DFT results

M'-yttrium tantalate, (010) surface plane, 16.3 Å thick film | HSE06@PBE | calculated smallest valence-to-conduction band gap at the same k-point: 6.179 eV; vs experiment: bulk YTaO4 (C2/c): band gap = 5.0 eV (transmittance)
AgO (P42/mmc), S substituting for O, 1 in 16 | PBE | DOS within ~0.4 eV of E$_F$: 0.492 states/eV per atom
La$_2$Pt$_3$AuSi$_4$ (C2, no. 5), Ge incorporated on the Si sublattice (site 1 of 2), 1 of 12 replaced | r2SCAN+D3(BJ) | DOS within ~0.4 eV of E$_F$: 0.376 states/eV per atom
cristobalite-type boron phosphate (I-4, no. 82), neutral missing B atom, supercell of 30 atoms | HSE06@PBE | calculated largest energy gap near the Fermi level: 6.134 eV | calculated E$_{LUMO}$ − E$_{HOMO}$: 1.533 eV | net spin magnetisation per cell: 3 Bohr magnetons | largest atomic spin magnetic moment: 0.364 Bohr magnetons
infinite-layer CaCuO$_2$, Bi incorporated on the Cu sublattice, 1 of 8 replaced | PBE+D3(BJ) (remark: doubtful: it includes the strain energy of another functional's geometry) | ΔE$_{sub}$: 0.50 eV
ordered Ge$_{0.5}$Si$_{0.5}$O$_2$ (Cmmm, no. 65), Ag incorporated on the Si sublattice, 1 of 4 replaced | B3LYP (remark: doubtful) | net spin magnetisation per cell: 0.000 Bohr magnetons | largest atomic spin magnetic moment: 0.000 Bohr magnetons
GdGaO3 (C2/m) | PBEsol | mean atomic volume: 13.6 Å³ per atom
NaSr2O6Cl (Fm-3m), neutral Na vacancy, 40-atom cell | PBEsol | avg. 1NN radial relaxation around the defect (+ outward, − inward): 0.011 Å | largest displacement of a host atom: 0.075 Å